DFT results

| crystal | space group | measured | functional | remark | ΔEf [eV atom⁻¹] |
|---|---|---|---|---|---|
| rock salt BaTe | - | formation enthalpy -266 kJ/mol (NaCl type (B1), 298 K) | vdW-DF2 | - | -1.93 |
| CuAu-type NbIr | - | - | r2SCAN+D4 | - | -0.59 |
| B6 Na3 O13 V1 | P2₁2₁2₁, No. 19 | - | PBE+D3 | - | -2.39 |
| Au1 I3 Rb1 | C2/m, No. 12 | - | DFT (PBE) | - | -0.69 |
| Ca2Ta2O7 | C2 | - | r2SCAN+rVV10, corrected for spin-orbit coupling | - | -3.36 |
| As2 Cd4 I3 | Pa-3, No. 205 | - | r2SCAN+D4 | - | -0.46 |
| F5 Nb1 | C2/m, No. 12 | formation enthalpy -1813.8 kJ/mol, or -3.1331 eV/atom (298 K) | HSE06 hybrid DFT | it relaxed far from the starting structure | -3.24 |
| Mn15 Si26 | I-42d, No. 122 | - | AM05 | - | -0.60 |
| O13 V6 | C2/m, No. 12 | formation enthalpy -1062 kcal/mol, or -2.424 eV/atom (298 K) | rev-vdW-DF2 | - | -2.50 |
| Rb2TeI6 | Fm-3m | - | DFT (PBE) | - | -0.78 |
| rhombohedral GaF₃ | - | formation enthalpy -278 kcal/mol, or -3.01 eV/atom (single crystal, 298 K) | HSE06+D3 | - | -2.79 |
| LiN3 | C2/m | formation enthalpy 10.8 kJ/mol (298 K) | BEEF-vdW | - | -0.11 |
| Cu2 O2 Pb1 | C2/c, No. 15 | - | r2SCAN meta-GGA | - | -0.78 |
| Cs1 In1 Te2 | C2/c, No. 15 | - | DFT-LDA | it relaxed far from the starting structure | -0.72 |
| B1 Li1 O3 Sr1 | P2₁/c, No. 14 | - | HSE06 hybrid DFT | - | -2.74 |
| Ag2 Y1 | I4/mmm, No. 139 | formation enthalpy -79.8 kJ/mol (high-temperature direct synthesis calorimetry) | vdW-DF3-opt2 | - | -0.37 |